Calculated properties

formula; space group; case; theory; remark; result; observed
WZ indium(III) phosphide; -; under biaxial strain of +2% in the (0001) plane, other dimensions fixed; GW (G0W0 from PBE); -; theoretical bandgap 1.1 eV; InP (P63mc): band gap 1.42 eV (nanostructure, 300 K, photoluminescence)
Li2CsCl3; Cmcm; -; PET-MAD-S 1.6 (machine-learned potential); -; B0 12 GPa; -
Ni15Ti5B; P4/mmm; -; DFT (PBE); -; "lattice parameter a 3.694 Å; lattice parameter c 17.89 Å"; -
hexagonal boron nitride; -; +2% axial strain in the [11-20] direction; rev-vdW-DF2; without LO-TO splitting; ω_max(Γ) 1320 cm-1; unstrained BN (hexagonal, AA' stacking, P63/mmc): highest zone-centre phonon 1367 cm⁻¹ (infrared spectroscopy)
Ti3ZnLa2O10; I-4m2; at 8 gigapascals; DFT (PBE); -; average volume per atom 12 A^3/atom; -
ordered Ge0.3Si0.7; R3m; -; Tersoff (force field); -; B0 91 GPa; -
CdHgZn2S4; P3m1; -; DFT (PBE); -; formation energy from the elements -0.6 eV per atom; -
Al2LuScO6; P21/c; -; PET-MAD-S 1.6 (machine-learned potential); -; average volume per atom 11 A^3/atom; -
θ-Al2O3; C2/m; +2.4% uniaxial strain along [001], other dimensions held; MACE-MPA-0 (machine-learned potential); -; "strain-induced change in total energy 6.641 meV atom⁻¹; uniaxial stress σ (positive in tension) 8.953 GPa"; -
PbSiGe2; P3m1; under biaxial strain of +2% in the (0001) plane; DFT (PBEsol); doubtful; strain-induced change in total energy 7.133 meV atom⁻¹; -
NiO; Fm-3m; -; DFT-LDA; doubtful; B0 265 GPa; bulk modulus 199 GPa (bunsenite, 298 K, isothermal)
germanium monoselenide; -; sheet, -1.6% in-plane uniaxial strain perpendicular to the shortest lattice vector; optB88-vdW; doubtful; electron affinity (EA) 4.1 eV; -
Li2TaNbO6; R-3; -; MACE-MPA-0 (machine-learned potential); -; minimum optical phonon frequency ω_min at the Γ point (imaginary modes negative) -115.8 cm-1; -
SnGe2O6; C222; constrained to the SnSi2O6 lattice; HSE06@PBE; -; theoretical bandgap 4.6 eV; -
antiperovskite Fe2Ni2N; P4/mmm; -; r2SCAN meta-GGA; -; "mean density of states in a window of roughly ±0.2 eV centred on EF 0.621 states/eV per atom; electron spin polarization in an energy window around EF -63.04 %; maximum site-projected spin moment 2.541 Bohr magnetons"; -
Hf3N2O3; Cmcm; -; r2SCAN meta-GGA; -; hole conductivity effective mass (directional harmonic mean) 0.989 m_e; -
CoMoSi4; R-3m; -; DFT (PBE); -; mean density of states in a window of roughly ±0.2 eV centred on EF 0.412 states/eV per atom; -
BiSbTe3; -; sheet, +3% biaxial strain in its plane; DFT (PBE); -; electron affinity (EA) 4.7 eV; -
CsTe2Se6; R-3m; -; DFT (PBEsol); -; mean density of states in a window of roughly ±0.4 eV centred on EF 0.505 states/eV per atom; -
SnTi2PbO6; P4/mmm; at 3 gigapascals; DFT (PBEsol); -; hole conductivity effective mass (directional harmonic mean) 0.370 m_e; -
NiAuO2; P63/mmc; uniaxially strained by +3% along [1-100], zero transverse strain; DFT (PBEsol); -; "mean density of states in a window of roughly ±0.2 eV centred on EF 0.520 states/eV per atom; electron spin polarization in an energy window around EF 59.23 %; maximum site-projected spin moment 0.673 Bohr magnetons; uniaxial stress σ (positive in tension) 6.107 GPa"; -
Ni2FeCo; P4mm; -2% axial strain in the [001] direction; EAM (force field); -; "strain-induced change in total energy 0.863 meV atom⁻¹; uniaxial stress σ (positive in tension) -1.134 GPa"; -
rocksalt rubidium iodide; -; -; r2SCAN meta-GGA; -; melting point 820.7 K; melting point 920 K (evaluated literature value)
chromium mononitride; P-6m2; -; DFT (PBE); -; average volume per atom 8 A^3/atom; CrN (Fm-3m): volume 8.92 Å³/atom (diffraction)